Compound & Space group & Case & Functional & Remark & top zone-centre optical mode [1/cm] & experimental value \\
\hline
AuCd-type IrMo & - & (001) biaxial strain, ε = -1% & vdW-DF2 & without LO-TO splitting & 198 & - \\
AgHg2GaSe4 & I-42m & - & r2SCAN & without LO-TO splitting & 232 & - \\
HgIIn & F$\bar{4}$3m, #216 & - & r2SCAN & without LO-TO splitting & 60 & - \\
Mg3CdSTe3 & R3m & on the lattice of Mg3ZnSTe3 & r2SCAN & without LO-TO splitting & 330 & - \\
L12 Co$_{3}$Pt & - & - & AM05 & without LO-TO splitting & 224 & - \\
GdTeF & P4/nmm & - & PBEsol & without LO-TO splitting & 265 & - \\
dehydroxylated pyrophyllite (Al$_{2}$O$_{11}$Si$_{4}$) & - & (001) biaxial strain, ε = +0.75% & HSE06+D3(BJ) & without LO-TO splitting & 1144 & - \\
AgCuAl2Se4 & I-42m & - & PBEsol & without LO-TO splitting & 378 & - \\
chalcopyrite As$_{2}$GeZn & - & (110) biaxial strain, ε = +3.6% & r2SCAN & without LO-TO splitting & 261 & unstrained As2GeZn (I-42d): highest zone-centre phonon 276 cm⁻¹ (room-temperature micro-Raman) \\
IrRbS$_{2}$ & R$\bar{3}$m, #166 & - & MACE-MPA-0+D3(BJ) (machine-learned potential) & without LO-TO splitting & 341 & - \\
SrCa3Ge2O8 & Pm & on the lattice of SrCa3Sn2O8 & HSE06 & without LO-TO splitting & 649 & - \\
Ti6Zn2C & P-62m & - & MACE-MPA-0 (machine-learned potential) & without LO-TO splitting & 272 & - \\